First-principles data

When cubic MoC [Fm-3m] is calculated with r2SCAN (remark: without LO-TO splitting), the maximum zone-center phonon frequency (no LO-TO splitting) is 352 cm-1. We ran PET-OMat-S (machine-learned potential) on In3GaPSb2As [Pmm2] (-3% uniaxial strain along [001]) (remark: without LO-TO splitting) and found that its maximum zone-center phonon frequency (no LO-TO splitting) is 288 cm-1. When AlO3Ti [R32, rhombohedral] is calculated with SevenNet-0 (machine-learned potential) (remark: without LO-TO splitting), the maximum zone-center phonon frequency (no LO-TO splitting) is 615 cm-1. When LuYTi2O6 [P4/mmm] is calculated with SevenNet-0 (machine-learned potential) (remark: without LO-TO splitting), the maximum zone-center phonon frequency (no LO-TO splitting) is 702 cm-1. We ran CHGNet 0.3.0 (machine-learned potential) on LaRu$_{3}$Si$_{2}$ [P6/mmm, No. 191] (at 12 GPa) (remark: without LO-TO splitting) and found that its maximum zone-center phonon frequency (no LO-TO splitting) is 370 cm-1. We ran PET-OMat-S (machine-learned potential) on SiGe [P-6m2] (+1.6% uniaxial strain along [11-20]) (remark: without LO-TO splitting) and found that its maximum zone-center phonon frequency (no LO-TO splitting) is 470 cm-1. Experiment gives Si0.5Ge0.5 (diamond-type random alloy, Fd-3m) a highest zone-centre phonon of 490 cm⁻¹ (film, 300 K, Raman scattering). When Li$_{2}$PdCd [Fm$\bar{3}$m, No. 225] (on the lattice of Li2PdAg) is calculated with r2SCAN (remark: without LO-TO splitting), the maximum zone-center phonon frequency (no LO-TO splitting) is 440 cm-1. When L12 Cu3Ag [Pm-3m] (+1% biaxial strain in the (001) plane) is calculated with r2SCAN (remark: without LO-TO splitting), the maximum zone-center phonon frequency (no LO-TO splitting) is 226 cm-1.